Crystal & Symmetry & Case & experiment & Functional & Remark & Result \\
\hline
Lu3N2 & R-3m, rhombohedral & - & - & vdW-DF-C09 & - & calculated energy gap 0.00 eV \\
TiSi4C5 & I-4, tetragonal & +1.2% biaxial strain in the (001) plane & - & DFT (r2SCAN) & without LO-TO splitting & highest optical phonon frequency at Γ 808 cm-1 \\
Sc2RuCo3 & R-3m, rhombohedral & - & - & DFT (r2SCAN) & - & density of states within about 0.2 eV of the Fermi energy 0.770 states/eV per atom; spin polarization ratio near the Fermi energy -49.48 %; max. atomic spin moment m_s 1.691 μ_B \\
Al4NP2As & Cm & on the lattice of Ga4NP2As & - & GFN1-xTB (tight binding) & without LO-TO splitting & highest optical phonon frequency at Γ 421 cm-1 \\
Al3NPAs & Imm2 & -0.5% uniaxial strain along [010] & - & vdW-DF-C09 & - & average volume per atom 17.4 Å^3/atom \\
Li6YLuAs4 & C2/m & +1% biaxial strain in the (100) plane & - & PET-OMat-S (machine-learned potential) & - & lowest ω_opt(Γ) (< 0 if imaginary) 79.36 cm-1 \\
KInO2 & P63/mmc, hexagonal & - & - & r²SCAN+D3(BJ)-ATM & - & formation energy -1.87 eV per atom \\
Ti5TaAl2C4 & P3m1, trigonal & - & - & DFT-PBEsol & - & density of states within about 0.4 eV of the Fermi energy 0.326 states/eV per atom; modulus of rigidity (Hill average) 138.9 GPa; E_Hill 330.2 GPa; elastic stiffness constant C11 376.9 GPa; elastic stiffness constant C12 81.02 GPa; elastic stiffness constant C13 91.09 GPa \\
Ta2VPd9 & P-3m1, trigonal & - & - & SevenNet-0 (machine-learned potential) & - & average volume per atom 15.4 Å^3/atom \\
Ta2TiMoP4 & P3m1, trigonal & - & - & r²SCAN+SOC & - & formation energy -0.97 eV per atom \\
Ga6P2As3Sb & P-4m2, tetragonal & - & - & DFT (r2SCAN) & - & calculated energy gap 0.91 eV \\
Sr3SeO6 & R-3, rhombohedral & - & - & DFT-PBEsol & - & average volume per atom 13.7 Å^3/atom \\
rock salt cadmium selenide & - & -1.2% biaxial strain in the (110) plane & unstrained CdSe (P63mc): volume 28.05 Å³/atom (diffraction) & PET-MAD-S 1.6 (machine-learned potential) & - & average volume per atom 22.6 Å^3/atom \\
ordered Cs2CdSn0.5Si0.5 & Amm2, orthorhombic & - & - & DFT (LDA) & doubtful: the gap is so narrow that the bands may be inverted & hole conductivity effective mass (directional harmonic mean) 0.457 mₑ \\
MgCdInBi & Pmmm, orthorhombic & - & - & DFT (r2SCAN) & doubtful & mixing enthalpy with respect to P4/mmm Mg2InBi and P4/mmm Cd2InBi -14.57 meV/atom \\
cubic tin dioxide & Pa-3, cubic & +0.5% uniaxial strain along [111] & unstrained SnO2 (rutile, P42/mnm): band gap 3.8 eV (powder, UV-vis-NIR diffuse reflectance) & hybrid DFT (HSE06) & - & calculated minimum direct band gap 2.743 eV; strain energy 0.273 meV/atom; applied uniaxial stress (σ > 0 for tension) 1.599 GPa \\
sodium hydrogen selenide (NaHSe) & C2, monoclinic & - & NaHSe (II, R-3m): formation enthalpy -27.8 kcal/mol & DFT-PBEsol & - & formation energy -0.57 eV per atom \\
AgInTe2 & I-42d & at 2 GPa & AgInTe2 (I-42d) at ambient pressure: highest zone-centre phonon 168 cm⁻¹ (far-infrared reflectivity) & PET-MAD-S 1.6 (machine-learned potential) & without LO-TO splitting & highest optical phonon frequency at Γ 172 cm-1 \\
Cu4Co4Pt2MnNi & I4/mmm & - & - & DFT (r2SCAN) & - & average volume per atom 12.3 Å^3/atom \\
cubic zinc sulfide & - & - & volume 19.78 Å³/atom (diffraction) & Stillinger-Weber (force field) & - & average volume per atom 19.7 Å^3/atom \\
ICl & Cmcm & - & ICl (α, P21/c): density 3.85 g/cm³ (273 K) & HSE06+D3 & - & a-axis lattice constant 7.295 Å; unit cell dimension b 5.146 Å; length of lattice vector c 8.261 Å; density ρ 3.478 g/cm^3; mean NN distance 2.543 Å \\
K2CaCl4 & C2/m & +2% biaxial strain in the (010) plane & - & DFT (r2SCAN) & - & average volume per atom 29.7 Å^3/atom \\
niobium (Nb) & Fddd, orthorhombic & - & - & LAK & - & density of states within about 0.2 eV of the Fermi energy 1.028 states/eV per atom; average band velocity magnitude at E_F 5.883 10⁵ m/s \\
Na7SbO6 & R3, rhombohedral & - & - & hybrid DFT (HSE06) & - & calculated minimum direct band gap 3.680 eV \\